Computed values

2H-MoSe$_{2}$ was studied in hybrid DFT (HSE06), where its calculated VBM–CBM gap equals 1.39 eV. Measurements on MoSe2 (P63/mmc) find a band gap of 1.16 eV (2H, single crystal, 300 K, FTIR transmission).
TiNb$_{2}$C$_{3}$ (space group No. 164) (double counting: fixed, bands: r2scan, kelvin: 600) was studied in r2SCAN+DMFT at 600 K with a fixed double counting, paramagnetic, where its charge gap of the paramagnetic DMFT solution equals 0.0 eV, its DMFT mass renormalization equals 1.06, its γ per formula unit (DMFT) equals 4.6 mJ/(mol K²), its maximum single-axis long-lived local moment of the paramagnetic phase from DMFT equals 0.05 μB and its maximum DMFT instantaneous local moment √⟨m_z²⟩ equals 1.63 μB.
Within DFT (r2SCAN), Fe$_{3}$Ni (space group No. 65) is found to have an incompressibility of 182 GPa.
Mg$_{2}$Ni$_{2}$H$_{5}$ (space group No. 123) was studied in DFT (r2SCAN), where its formation energy per atom equals -0.21 eV per atom.
Within an independent-particle absorption spectrum (r2SCAN, shifted to HSE06's gap), LaIn$_{3}$S$_{6}$ (space group No. 11) (gap: HSE06, wavelength: 589, thickness: 500) is found to have a calculated optical absorption edge minus bandgap of 0.18 eV, a n(589 nm) of 3.00 and a birefringence Δn at 589 nm of 0.182.
The (11-21) surface plane of DyMn$_{6}$GaGe$_{5}$ (space group No. 187) was studied in DFT (r2SCAN), where its surface energy σ equals 1.38 J/m².
Within diffusion Monte Carlo on cohesion (with LDA's fixed nodes), NaZnAs (space group No. 129) is found to have a DMC cohesive energy of 2.25 eV per atom.
Li$_{2}$HgGeSe$_{4}$ (space group No. 121) was studied in DFT (r2SCAN), where its formation energy per atom equals -0.76 eV per atom.
Within vdW-DF3-opt2, PdSeS (space group P212121) is found to have a mass density of 5.95 g/cm^3 and a formation energy ΔE$_{cp}$ relative to the most competing phases of 35 meV per atom.
Ca$_{2}$HgAs$_{2}$ (space group No. 36) was studied in r2SCAN+rVV10, where its G equals 28 GPa and its tensile modulus equals 70 GPa.
Within DFT (r2SCAN), Sr3Ga2O6 (space group I4/mmm) is found to have an average volume per atom of 13.6 Å³/atom.
Within DFT (r2SCAN), Na$_{2}$ZrTeO$_{6}$ (space group No. 148) is found to have an average volume per atom of 12.0 Å³/atom.
Within revTPSS, Ti$_{3}$Mn$_{2}$Ag (space group No. 123) is found to have a formation energy per atom of -0.21 eV per atom.
Within r2SCAN+rVV10, BiGaO3 (space group Pcca) is found to have a mass density of 7.93 g/cm^3, a formation energy ΔE$_{cp}$ relative to the most competing phases of 16 meV per atom and a cohesion energy of 4.57 eV per atom.
GaSbO$_{4}$ (space group No. 65) was studied in DFT (r2SCAN), where its average volume per atom equals 10.8 Å³/atom.
paramelaconite (Cu$_{4}$O$_{3}$) was studied in DFT (r2SCAN), where its total magnetic moment per atom equals 0.00 μ_B/atom.